orthorhombic PtCaH₄ (Immm, No. 71); MS2 (remark: doubtful: it includes the strain energy of another functional's geometry); heat of formation -0.5 eV atom⁻¹
La2TlTe (Cmcm); BEEF-vdW; heat of formation -1.0 eV atom⁻¹
orthorhombic SrSi (strontium monosilicide) (Pnma, No. 62); PBEsol; heat of formation -0.5 eV atom⁻¹; vs measured: SrSi (Cmcm): formation enthalpy -103.4 kJ/mol (powder, 298 K, Knudsen effusion mass spectrometry and weight loss)
Ba2PbS3 (P-3m1); PBEsol; heat of formation -1.6 eV atom⁻¹